Computed values

| crystal | space group | case | functional | remark | formation energy from the elements [eV per atom] | lab value |
|---|---|---|---|---|---|---|
| Cu3In | Pmmn | - | HSE06 hybrid DFT | - | -0.1 | - |
| Ta2Co | I4/mcm | - | SCAN+rVV10 | - | -0.2 | - |
| La2Pt2CuAuZn4 | P-4m2 | 1/1 SL | mBEEF | doubtful: it includes the strain energy of another functional's geometry | -0.7 | - |
| SrMgO4 | C2 | - | r2SCAN meta-GGA | - | -1.9 | - |
| Rh4CuAl3 | Pmmm | - | DFT-LDA | doubtful: it includes the strain energy of another functional's geometry | -0.8 | - |
| IrRhSi2 | Pmn2_1 | 2/2 SL | r2SCAN meta-GGA | - | -0.8 | - |
| InBiTeSe | P3m1 | 3/3 SL | PET-OMAD-S+D3(BJ) (machine-learned potential) | - | -0.3 | - |
| Yb2PdPtSb2 | P-4m2 | 1/1 SL | SevenNet-l3i5 (machine-learned potential) | - | -0.9 | - |
| molybdenum diarsenide (MoAs2) | Cmc2_1 | - | PET-OMAD-S (machine-learned potential) | - | -0.3 | - |
| LaYTa2O8 | P2 | 1/1 SL | DFT (PBEsol) | - | -3.3 | - |
| VMoSe2Te2 | P3m1 | - | rev-vdW-DF2 | - | -0.5 | - |
| Cr2Mn3In | P4/mmm | - | MACE-MPA-0 (machine-learned potential) | - | 0.1 | - |
| ScHBr2 | P63/mmc | - | rev-vdW-DF2 | - | -1.6 | - |
| ZrSeTe | P-3m1 | - | BEEF-vdW | - | -1.1 | - |
| AgBi | Pmma | - | r2SCAN meta-GGA | - | 0.1 | - |
| Hf2Ge | I4/mcm | - | MS2 | doubtful: it includes the strain energy of another functional's geometry | -0.7 | - |
| BeGa2Te4 | I-4 | - | PET-OMat-S+D3(BJ) (machine-learned potential) | - | -0.3 | - |
| ordered Ta0.5Nb0.5Co2 | F-43m | 1/1 SL | DFT (PBEsol) | - | -0.2 | - |
| ordered Ta0.5Nb0.5S2 | P3m1 | 4/4 SL | optB88-vdW | doubtful: it includes the strain energy of another functional's geometry | -1.3 | - |
| Hf2CdC | Cmcm | - | PET-OMat-S (machine-learned potential) | - | -0.6 | - |
| ordered MgS0.5Se0.25Te0.25 | P-4m2 | - | PET-OMat-S (machine-learned potential) | - | -1.2 | - |
| SrMg2AsP | Cmmm | 1/1 SL | r2SCAN meta-GGA | - | -1.0 | - |
| K2BiSbS2Te2 | P21/m | 2 + 2 superlattice | HSE06 hybrid DFT | doubtful: it includes the strain energy of another functional's geometry | -0.7 | - |
| Ti10VCr | P-62m | 1 + 1 superlattice | DFT (PBEsol) | - | 0.1 | - |
| IrSi2 | C2/m | - | TM | doubtful: it includes the strain energy of another functional's geometry | -0.6 | - |
| Mo2RhNi | Pmmn | - | rSCAN | doubtful: it includes the strain energy of another functional's geometry | -0.1 | - |
| ZnCdGa2O5 | R3m | 2/2 SL | r2SCAN meta-GGA | - | -1.7 | - |
| PbCu2O3 | Pmmn | - | HSE06 hybrid DFT | doubtful: it relaxed to a cell whose proportions differ from the given one's by over 8% | -0.6 | - |
| Zr4RhCu | Cmmm | - | r2SCAN meta-GGA | - | -0.4 | - |
| ScNi | Pm-3m | - | DFT-LDA | doubtful: it includes the strain energy of another functional's geometry | -0.5 | formation enthalpy -89.4 kJ/mol (powder, direct synthesis calorimetry) |
| Fe6RuIr | P-3m1 | 2/2 SL | SevenNet-0 (machine-learned potential) | - | -0.1 | - |
| SnSiO4 | I-4m2 | - | RPA@r²SCAN | - | -2.2 | - |